- monoclinic Mg2Hg4Se5S (space group Cm, #8), +0.75% (100) biaxial strain: BEEF-vdW computed smallest direct gap 0.257 eV
- LuZrCu2Ga2 (space group P-6m2): DFT (PBEsol) formation energy -0.5 eV per atom
- hexagonal TiRuAs (space group P-62m, #189): DFT (PBEsol) volume 15 Å³ per atom
- InGa2N2As (space group P3m1): SevenNet-l3i5 (machine-learned potential) lowest optical phonon at the zone centre (negative if imaginary) 56.10 cm⁻¹
- TaCo2B2 (space group I4/mmm), -2.25% biaxial strain in the (110) plane, other dimensions held: revTPSS computed band gap 0.0 eV
- tetragonal BaLaNb2O6 (space group P4/mmm, #123): DFT (PBEsol) density of states within about 0.2 eV of the Fermi level 0.359 states/eV per atom
- rhombohedral CsIrS2 (space group R-3m, #166): MACE-MPA-0 (machine-learned potential) volume 27 Å³ per atom
- trigonal MgHg2Zn3S6 (space group P3m1, #156), at 2 GPa: HSE06 hybrid DFT computed smallest direct gap 1.915 eV
- rock-salt hafnium nitride, +0.8% [111] uniaxial strain: r²SCAN+SOC volume 12 Å³ per atom [experiment: unstrained HfN (Fm-3m): volume = 11.53 Å³/atom (diffraction)]
- tetragonal CuInGa4Te8 (space group P-42m, #111): PET-OMAD-S (machine-learned potential) bulk modulus 33 GPa
- hexagonal LaIrZn (space group P-6m2, #187), +1.6% [1-100] uniaxial strain: r2SCAN meta-GGA mean transverse strain -0.781 %
- chalcopyrite cadmium germanium arsenide: r2SCAN meta-GGA formation energy -0.2 eV per atom [experiment: formation enthalpy = -64.8 kJ/mol]